DFT results

crystal & symmetry & system & functional & mean atomic volume [Å^3/atom] & experiment \\
\hline
orthorhombic Sc2PbS4 & Pnma & -1.2% biaxial strain in the (001) plane & PBEsol & 20.7 & unstrained Sc2PbS4 (Pnma): volume = 21.40 Å³/atom (diffraction) \\
SrCaHf2O6 & P4/mmm & - & PBE & 14.0 & - \\
tetragonal Zr2TiSiO8 & I-4m2 & - & PBE+U & 12.0 & - \\
monoclinic YGa2AlN4 & Pm & - & PET-OMAD-S (machine-learned potential) & 12.6 & - \\